Calculated properties

| compound | symmetry | case | experimental value | functional | average volume per atom [Å^3/atom] |
|---|---|---|---|---|---|
| CdZn3O4 | Amm2 | - | - | DFT (PBE) | 13.4 |
| LaAuIn | P-62m | - | volume 24.79 Å³/atom (diffraction) | PET-MAD-S 1.6 (machine-learned potential) | 25.4 |
| Ta2W2Mo | I4mm | - | - | PET-OMat-S (machine-learned potential) | 16.8 |
| PbZrO3 | P4mm | - | PbZrO3 (Pbam): volume 14.27 Å³/atom (100 K, diffraction) | DFT (LDA) | 14.1 |
| Ru4GeSi | P-6m2 | at 6 GPa | - | MACE-MPA-0 (machine-learned potential) | 13.4 |
| SrCu2O3 | Cmmm | -2% biaxial strain in the (001) plane | - | RPBE | 14.0 |
| Cd4Zn3S7 | Imm2 | - | - | TPSS | 23.2 |
| NaPd3 | I4/mmm | +2% biaxial strain in the (001) plane | - | DFT (PBEsol) | 15.5 |
| TaO | Pm-3m | - | TaO (Fm-3m): volume 10.50 Å³/atom (diffraction) | DFT (PBEsol) | 12.3 |
| Si3C | P-4m2 | +1.2% biaxial strain in the (001) plane | - | DFT (PBEsol) | 14.8 |
| β-Si3N4 | P63/m | +0.5% biaxial strain in the (0001) plane | unstrained Si3N4 (P63/m): volume 10.39 Å³/atom (200 K, diffraction) | PET-OMat-S (machine-learned potential) | 10.7 |
| Pb3ZnSeTe3 | R3m | - | - | DFT (PBE) | 40.3 |
| InGaN2 | P3m1 | - | - | GFN1-xTB (tight binding) | 15.0 |
| 4H-carborundum | - | +2.4% uniaxial strain along [1-100] | unstrained SiC (R3m): volume 10.33 Å³/atom (diffraction) | Vashishta (force field) | 10.4 |
| AlB3N4 | Imm2 | at 2 GPa | - | PBE+D3(BJ) | 9.7 |
| Ni2CuSn | F-43m | at 6 GPa | Ni2CuSn (Fm-3m) at ambient pressure: volume 13.05 Å³/atom (diffraction) | DFT (LDA) | 12.1 |